Crystal  Symmetry  Case  Method  Remark  Result  experiment
Bi2LiKO6  R32  -  AM05  -  volume 13.7 Å³ per atom  -
ZnMgO2  P3m1  -  PBE  -  lattice constant a 3.297 Å; lattice constant c 20.87 Å  -
SnTiSr2O6  I4/m  antimony substituting for tin, sublattice concentration 1/4  RPBE  -  computed widest gap near the Fermi level 1.899 eV; computed gap between filled and empty levels 0.000 eV  -
alpha-quartz SiO2(0001) slab  -  7.4 Å thick  PBEsol  -  computed smallest direct gap 3.506 eV  bulk SiO2 (P42/mnm): optical gap = 8.75 eV (single crystal, 290 K, optical absorption threshold)
WReS4  C2/m  -  r2SCAN+D3(BJ)  -  lattice constant a 25.19 Å; lattice constant b 3.160 Å; lattice constant c 5.494 Å; density 7.749 g/cm³; mean distance to the nearest neighbour 2.385 Å; β of the conventional cell 102.4 °  -
NiSi(001) slab  Pmmn  14.0 Å thick  PBE  -  work function 4.62 eV  NiSi (Pnma): work function = 4.84 eV (approximate value)
GaSb  Pa-3  -  vdW-DF-cx  -  density of states within about 0.4 eV of the Fermi level 0.203 states/eV per atom  -
beta-TaNO(010) slab  P2_1/c  7.5 Å thick  HSE06@PBE  -  electron affinity 2.24 eV  -
LuCo3B2  P6/mmm  -  PBE  -  density of states within about 0.4 eV of the Fermi level 0.572 states/eV per atom  -
TiNiGe2  Pmn21  -  r2SCAN  -  volume 14.7 Å³ per atom  -
Mo2N  R-3m  (11-20) surface, 7.3 Å film  PET-OMat-S (machine-learned potential)  -  surface energy 2.53 J/m²  -
ScBi2AlO6  R3  -  PBE  -  lattice constant a 5.595 Å; lattice constant c 14.03 Å  -
VNbBi2O8  I-4m2  -  WC  doubtful: it includes the strain energy of another functional's geometry  formation energy -2.02 eV per atom  -
SnNi2Sc2(100) slab  P4/mbm  7.1 Å thick  PBE  -  surface energy 1.42 J/m²  -
PtNi5  Cmmm  (100) surface, 5.4 Å film  PBE  -  surface energy 2.12 J/m²  -
TaAlO4(110) slab  I4_1md  6.9 Å thick  r2SCAN  -  mean distance to the nearest neighbour 1.869 Å; distance between the film's outermost nuclei 6.478 Å; shortest distance between two atoms 1.847 Å  -
Al6AsP2Sb3  P31m  -  HSEsol  -  computed band gap 0.89 eV  -
CdMg4S5  I-4m2  -  PET-OMAD-S+D3(BJ) (machine-learned potential)  -  bulk modulus 60 GPa  -
GaAl5Sb2As4  Pmm2  -  r2SCAN  -  volume 24.9 Å³ per atom  -
AgAl3(111) slab  Pm-3m  4.7 Å thick  RPBE+D3  doubtful: it includes the strain energy of another functional's geometry  surface energy 0.96 J/m²  -
Si5C  I-4m2  neutral silicon vacancy (site 1 of 3), 30-atom host supercell  PBEsol  -  mean outward shift of the defect site's first shell of neighbours -0.360 Å; largest shift of a host atom 0.526 Å  -
Zn11Ir2  I-43m  ruthenium substituting for iridium, sublattice concentration 1/4  PBEsol  -  substitution energy 0.72 eV  -
MoW3O12  P4  vanadium substituting for tungsten (site 1 of 3), sublattice concentration 1/6  r2SCAN  doubtful  net spin moment of the cell 0.987 μB  -
W2MoO9  P-3m1  -  PET-OMAD-S (machine-learned potential)  -  shear modulus (Hill average) 120.4 GPa; Young's modulus (Hill average) 307.0 GPa; highest zone-centre vibration of the computed cell 1009 cm⁻¹  -